ZrMoNbN3 [No. 156]
functional: r2SCAN
calculated VBM–CBM gap: 0.00 eV

β-GaN, at 12 GPa
functional: LDA
mean atomic volume: 10.5 Å^3/atom
lab value: GaN (P63mc) at ambient pressure: volume 11.52 Å³/atom (diffraction)

In2Al3P3As2 [No. 160]
functional: r2SCAN
lowest optical-branch frequency at the BZ center (negative for an imaginary mode): 40.86 1/cm
orientation-averaged phonon thermal conductivity at 300 K: 23.72 W m⁻¹ K⁻¹
phonon thermal conductivity κ_ph in the plane normal to c at 300 K: 29.68 W m⁻¹ K⁻¹
κ_l,avg (300 K, no isotope scattering): 23.76 W m⁻¹ K⁻¹

Cu2MgSiO4 [C2/m]
functional: RPA@r2SCAN
heat of formation: -2.06 eV/atom

Cd4ZnSe2Te3 [No. 44]
functional: HSE06
calculated smallest direct gap: 1.377 eV

VCrC [No. 156]
functional: r2SCAN
remark: doubtful: the cells may be in different spin or electronic states, so their differences needn't come from the stated change
lowest optical-branch frequency at the BZ center (negative for an imaginary mode): 249.1 1/cm

HfZrPt2Ga4 [No. 38], at 12 GPa
functional: MACE-MPA-0 (machine-learned potential)
lowest optical-branch frequency at the BZ center (negative for an imaginary mode): 80.43 1/cm

TiW2Pt [No. 40]
functional: PBEsol
density of states N(E) averaged over approximately E_F ± 0.2 eV: 0.954 states/eV per atom
polycrystalline shear modulus in the Voigt-Reuss-Hill approximation: 117.0 GPa
E_VRH: 306.3 GPa
Hill-averaged Poisson ratio: 0.308
longitudinal acoustic velocity (polycrystalline average): 5.068 km s⁻¹
aggregate shear-wave velocity V_S: 2.667 km s⁻¹

C5N4 [No. 161], at 0.5 GPa
functional: HSE06+D3
calculated VBM–CBM gap: 7.51 eV

In3P2As [No. 156]
functional: GW (G₀W₀@PBE)
calculated VBM–CBM gap: 0.67 eV

CsSnTe2S [No. 1]
functional: rev-vdW-DF2
remark: doubtful: it includes the strain energy of another functional's geometry
heat of formation: -0.59 eV/atom

L10 NbIr
functional: r2SCAN
lattice parameter a: 2.861 angstrom
cell parameter along the c axis: 3.871 angstrom
ρ_calc: 14.94 g cm⁻³
mean nearest-neighbour distance: 2.800 angstrom
shortest Ir nearest-neighbour distance: 2.800 angstrom
largest Ir–ligand distance in the first coordination shell: 2.861 angstrom
lab value: a = 2.85, c = 3.861 Å (diffraction), density 15.2 g/cm³ (L1_0)